SrCd2Ge2 (I4/mmm): theory against experiment

Lattice constant c
- calculated, DFT (PBEsol): 11.68 Å
- calculated, DFT (r2SCAN): 11.6 Å
- experiment: 11.63 Å (ThCr2Si2 type, X-ray diffraction)

Density
- calculated, r2SCAN+rVV10: 6.46 g/cm³
- calculated, DFT (PBEsol): 6.52 g/cm³
- calculated, DFT (r2SCAN): 6.35 g/cm³
- calculated, DFT (PBE): 6.15 g/cm³
- experiment: 6.28 g/cm³ (ThCr2Si2 type, X-ray density, X-ray diffraction)

Volume
- calculated, DFT (r2SCAN): 23.94 Å³/atom
- calculated, optB88-vdW: 25.28 Å³/atom
- calculated, MACE-MPA-0 (machine-learned potential): 24.31 Å³/atom
- calculated, r2SCAN+SOC: 23.9 Å³/atom
- calculated, DFT (PBE): 24.71 Å³/atom
- calculated, r2SCAN+rVV10: 23.53 Å³/atom
- calculated, DFT-LDA: 22.31 Å³/atom
- calculated, SevenNet-l3i5 (machine-learned potential): 24.86 Å³/atom
- calculated, PET-OMAD-S (machine-learned potential): 23.24 Å³/atom
- calculated, DFT (PBEsol): 23.23 Å³/atom
- experiment: 24.18 Å³/atom (diffraction)

Lattice constant a
- calculated, DFT (PBEsol): 4.459 Å
- calculated, DFT (r2SCAN): 4.542 Å
- experiment: 4.56 Å (ThCr2Si2 type, X-ray diffraction)